Simulation summary

## MgIn<sub>2</sub>Te<sub>4</sub> in I-4, tetragonal
AM05 results
formation energy: -0.45 eV atom⁻¹

## LaGa<sub>6</sub> in Pm-3m, cubic
DFT-PBEsol results
formation energy: 0.28 eV atom⁻¹

## La<sub>2</sub>MnFeSi<sub>2</sub> in P-4m2, tetragonal
SevenNet-l3i5 (machine-learned potential) results
formation energy: -0.56 eV atom⁻¹

## ScAl<sub>3</sub>O<sub>6</sub> in R32, rhombohedral, R32 ordering, 38% unlike pairs
DFT-PBE results
remark: doubtful: it includes the strain energy of another functional's geometry
formation energy: -3.08 eV atom⁻¹

## SrInBi in P6<sub>3</sub>/mmc, hexagonal
DFT-PBE results
formation energy: -0.47 eV atom⁻¹

## Co<sub>3</sub>Ni<sub>3</sub>Cd<sub>2</sub>C<sub>2</sub> in P4mm, tetragonal
DFT-PBE results
formation energy: 0.04 eV atom⁻¹

## Ce4AuZnCu2 in Pmmm
DFT-PBE results
formation energy: -0.21 eV atom⁻¹

## ordered RbCsSe<sub>1.5</sub>S<sub>1.5</sub> in Cm, monoclinic
PW91 results
formation energy: -0.98 eV atom⁻¹

## Sr<sub>2</sub>HfGeO<sub>6</sub> in Fm-3m, cubic
DFT-PBEsol results
formation energy: -2.97 eV atom⁻¹

## Li<sub>2</sub>ZrTeO<sub>6</sub> in R3, rhombohedral
MACE-MPA-0+D3(BJ) (machine-learned potential) results
formation energy: -2.33 eV atom⁻¹

## SrGdAl<sub>3</sub>O<sub>7</sub> melilite in Cmm2, orthorhombic
PBE+U results
formation energy: -3.56 eV atom⁻¹

## TiNiZn<sub>2</sub> in Fm-3m, cubic
DFT-r2SCAN results
formation energy: -0.23 eV atom⁻¹

## PtNi<sub>3</sub>GeSi<sub>3</sub> in Pm, monoclinic
SevenNet-l3i5 (machine-learned potential) results
formation energy: -0.50 eV atom⁻¹

## NbTi<sub>2</sub>VS<sub>8</sub> in P2/m, monoclinic
SevenNet-0 (machine-learned potential) results
formation energy: -0.98 eV atom⁻¹

## Co<sub>3</sub>Pd in Pmmm, orthorhombic
DFT-PBEsol results
formation energy: 0.06 eV atom⁻¹

## FeCo<sub>2</sub>Si in Fm-3m, cubic
DFT-r2SCAN results
formation energy: -0.44 eV atom⁻¹
measured: formation enthalpy -154 kJ/mol (powder, 298 K, high-temperature direct synthesis calorimetry)

## Hf2MnCo in I4mm
DFT-r2SCAN results
remark: doubtful: it includes the strain energy of another functional's geometry
formation energy: -0.21 eV atom⁻¹

## CdO in Fm-3m
DFT-PBEsol results
formation energy: -1.08 eV atom⁻¹
measured: formation enthalpy -61.7 kcal/mol (monteponite, 298 K)

## WSnSe<sub>4</sub> in P-6m2, hexagonal
DFT (LDA) results
formation energy: -0.20 eV atom⁻¹

## ordered Cd<sub>0.5</sub>Zn<sub>0.5</sub>O in P3m1, trigonal
DFT (LDA) results
remark: doubtful: it includes the strain energy of another functional's geometry
formation energy: -1.38 eV atom⁻¹

## WFe<sub>22</sub>B<sub>6</sub> in F-43m, cubic
DFT-PBE results
formation energy: -0.19 eV atom⁻¹

## Hf<sub>9</sub>Mn<sub>4</sub>As in P6<sub>3</sub>/mmc, hexagonal
DFT-PBE results
formation energy: -0.23 eV atom⁻¹

## TaRu<sub>3</sub>C<sub>4</sub> in Cmmm, orthorhombic
vdW-DF-cx results
remark: doubtful: it includes the strain energy of another functional's geometry
formation energy: 0.44 eV atom⁻¹

## rhombohedral Ca<sub>3</sub>SiO<sub>5</sub>
SevenNet-l3i5 (machine-learned potential) results
formation energy: -3.00 eV atom⁻¹
measured: formation enthalpy -700.6 kcal/mol, or -3.376 eV/atom (hatrurite)

## PbAl<sub>2</sub>HfO<sub>6</sub> in R32, rhombohedral
DFT-r2SCAN results
formation energy: -2.78 eV atom⁻¹

## BaSi2 in P6/mmm
PBE+D3 results
formation energy: -0.38 eV atom⁻¹
measured: BaSi2 (Pnma): formation enthalpy -140 kJ/mol (powder, Knudsen effusion vapour pressures)

## NbZr<sub>2</sub>O<sub>6</sub> in Immm, orthorhombic
DFT-r2SCAN results
formation energy: -3.28 eV atom⁻¹

## Mn2AuZn in P4/mmm
PET-OMat-S (machine-learned potential) results
remark: not the ground state
formation energy: 0.01 eV atom⁻¹

## Nb<sub>3</sub>VC<sub>2</sub>N<sub>2</sub> in R3m, rhombohedral
DFT-PBEsol results
formation energy: -0.88 eV atom⁻¹

## HfWCN in P3m1, trigonal
DFT-PBE results
formation energy: -0.61 eV atom⁻¹

## D019 V<sub>3</sub>Sn
DFT-r2SCAN results
formation energy: -0.06 eV atom⁻¹
measured: V3Sn (cubic, Pm-3n): formation enthalpy -66.9 kJ/mol (298 K)

## CaAuNiP<sub>2</sub> in I-4m2, tetragonal
DFT-PBEsol results
formation energy: -0.61 eV atom⁻¹